First-principles data

Pt₅HgP (P4/mmm) was studied in r2SCAN meta-GGA, where its calculated band gap equals 0.0 eV.
Within HSE06+D3, Cu2ZnGeSe2S2 (C2) is found to have a calculated band gap of 1.7 eV. In the lab, Cu2ZnGeSe2S2 (alloy, I-4) shows a band gap of 1.69 eV (film, external quantum efficiency edge).